{"compound": "Mg2ZnO3", "space_group": "#12", "method": "r2SCAN0", "calculated band-gap energy [eV]": 5.85}
{"compound": "YOI", "space_group": "#129", "system": "in the unit cell of LaOI", "method": "HSE", "calculated band-gap energy [eV]": 4.24}
{"compound": "Tl3GeF7", "space_group": "#127", "system": "ε_biax = +1.6% in the (001) plane", "method": "PBE0@PBE", "calculated band-gap energy [eV]": 5.51}
{"compound": "antiperovskite La3InN", "space_group": "#221", "system": "ε_biax = +2.4% in the (001) plane", "method": "GGA-PBEsol", "calculated band-gap energy [eV]": 0.00}
{"compound": "ordered Ga0.5Al0.5N", "space_group": "#156", "method": "HSE06@PBE", "calculated band-gap energy [eV]": 3.87}
{"compound": "TaSnS2Se2", "space_group": "#156", "system": "ε_biax = -2.4% in the (0001) plane", "method": "r²SCAN", "calculated band-gap energy [eV]": 0.00}
{"compound": "Ga4TeSe2S", "space_group": "P3m1", "method": "PBE+D3", "calculated band-gap energy [eV]": 0.64}
{"compound": "PbGe2Te3", "space_group": "#164", "system": "ε_biax = +1% in the (0001) plane", "method": "mBJ", "calculated band-gap energy [eV]": 0.81}
{"compound": "SnGeSb4Te8", "space_group": "R-3m", "system": "at 1.5 GPa", "method": "LDA", "remark": "doubtful: the gap is so narrow that the bands may be crossed or inverted", "calculated band-gap energy [eV]": 0.04}
{"compound": "Se3Cl2", "space_group": "P21/c", "system": "-2.4% uniaxial strain along [100]", "method": "HSE06@PBE", "calculated band-gap energy [eV]": 2.33}
{"compound": "Ba2TiSnO6", "space_group": "P4/mmm", "system": "-0.5% biaxial strain in the (001) plane", "method": "HSE", "remark": "doubtful: the step to a band edge, which was taken from another method's bands, may not hold here", "calculated band-gap energy [eV]": 3.25}
{"compound": "Co2PtPd2Si5", "space_group": "#99", "method": "LDA", "calculated band-gap energy [eV]": 0.00}
{"compound": "ordered Cs0.6Na0.4Cl", "space_group": "#123", "method": "HSE06@PBE", "calculated band-gap energy [eV]": 5.60}
{"compound": "CuZn2O3", "space_group": "#119", "method": "r2SCAN+rVV10", "calculated band-gap energy [eV]": 0.00}
{"compound": "NaMnO2", "space_group": "#2", "method": "r2SCANh", "calculated band-gap energy [eV]": 3.40}
{"compound": "NaBiS2", "space_group": "#166", "system": "4.5 GPa", "method": "GW (G0W0@PBE)", "calculated band-gap energy [eV]": 2.13, "measured": "NaBiS2 (alloy, Fm-3m): band gap 1.4 eV (nanostructure, optical absorption)"}
{"compound": "InAu3O2", "space_group": "#51", "method": "LDA", "calculated band-gap energy [eV]": 0.00}
{"compound": "FeCoNi2", "space_group": "Fm-3m", "method": "r2SCAN+rVV10", "calculated band-gap energy [eV]": 0.00}
{"compound": "ZnIn2Te4", "space_group": "#82", "system": "ε_biax = -1.6% in the (001) plane", "method": "HSE06@PBE", "calculated band-gap energy [eV]": 1.42, "measured": "unstrained ZnIn2Te4 (I-4): band gap 1.4 eV (roughly, a direct gap, at an unstated temperature, by optical absorption)"}
{"compound": "Sb2Se2Te", "space_group": "#166", "system": "ε_[1-100] = -1%, uniaxial", "method": "HSE06@PBE", "calculated band-gap energy [eV]": 0.44}
{"compound": "WReSe4", "space_group": "#187", "method": "MS2", "calculated band-gap energy [eV]": 0.00}
{"compound": "Ag2CO3", "space_group": "#12", "system": "5 GPa", "method": "HSE06@PBE", "calculated band-gap energy [eV]": 1.83, "measured": "Ag2CO3 (monoclinic, P21/m) at ambient pressure: band gap 2.5 eV"}
{"compound": "Co2Ru2GeSi3", "space_group": "#6", "method": "GGA-PBEsol", "calculated band-gap energy [eV]": 0.00}
{"compound": "C15 HfZn2", "space_group": "#227", "method": "GGA-PBEsol", "calculated band-gap energy [eV]": 0.00, "measured": "band gap 0 eV (cubic Laves, MgCu2 type, a metal, no gap)"}
{"compound": "CuCrS2", "space_group": "R-3m", "system": "-1% uniaxial strain along [0001]", "method": "GGA-PBEsol", "calculated band-gap energy [eV]": 0.68, "measured": "CuCrS2 (R3m): band gap 0.83 eV (nanostructure, UV-vis-NIR absorption)"}
{"compound": "ordered Ta0.5Nb0.5N", "space_group": "#187", "system": "ε_[1-100] = +3.6%, uniaxial", "method": "WC", "calculated band-gap energy [eV]": 0.00}
{"compound": "Nb6GaSn", "space_group": "#200", "method": "GGA-PBE", "calculated band-gap energy [eV]": 0.00}
{"compound": "spinel ZnGa2O4", "space_group": "#227", "system": "ε_[111] = +1.2%, uniaxial", "method": "GGA-PBE", "calculated band-gap energy [eV]": 2.51}
{"compound": "AgInSSe", "space_group": "#9", "method": "LDA", "calculated band-gap energy [eV]": 0.16}
{"compound": "akimotoite (MgSiO3)", "method": "HSE03", "calculated band-gap energy [eV]": 8.04, "measured": "MgSiO3 (enstatite, Pbca): band gap 8.8 eV (300 K, normal-incidence specular reflectance)"}
{"compound": "rock-salt CsH", "space_group": "Fm-3m", "method": "HSE06@PBE", "calculated band-gap energy [eV]": 3.12, "measured": "band gap 4.4 eV (at zero pressure)"}
{"compound": "14H-SiC", "space_group": "P3m1", "method": "WC", "calculated band-gap energy [eV]": 1.73, "measured": "SiC (6H, P63mc): band gap 3.0 eV (UV-Vis-NIR transmission)"}